Computed values

Task: estimate the r²SCANh result for cubic barium titanium hafnium oxide (Ba₂TiHfO₆) (Fm3̄m).
Answer: calculated electronic band gap 3.75 eV
Experiment gives BaHf0.5Ti0.5O3 (alloy, amorphous) an optical gap of 4.6 eV (film, spectroscopic ellipsometry).

Q: What does HSE06@PBE give for a (001)-oriented rock-salt yttrium(III) nitride surface (7.4 Å film)?
A: The calculated electronic band gap is 1.48 eV.
Measurements on bulk YN (Fm-3m) find a band gap of 1.5 eV.

Task: estimate the PBE+D3 result for triclinic SnSi₂S₃O₃ (P1).
Answer: calculated electronic band gap 1.70 eV

Q: What does PBE give for hexagonal Ni₂PAs (P6̄m2)?
A: The calculated electronic band gap is 0.00 eV.

Task: estimate the r2SCAN result for a sheet of hexagonal gallium monotelluride (P6₃/mmc) (3 layers).
Answer: calculated electronic band gap 0.97 eV
Experiment gives GaTe (P63/mmc) a smallest direct gap of 1.45 eV (film, optical transmission).

Q: What does HSE06@PBE give for a sheet of SnPtS4 (P2/m) (2 layers)?
A: The calculated electronic band gap is 2.04 eV.

Q: What does PBE give for the (112̄0) facet of trigonal gallium aluminum nitride (GaAlN₂) (P3m1) (4.8 Å film)?
A: The calculated electronic band gap is 1.51 eV.

Q: What does r2SCAN give for InGa2PAs2 (P3m1)?
A: The calculated electronic band gap is 0.44 eV.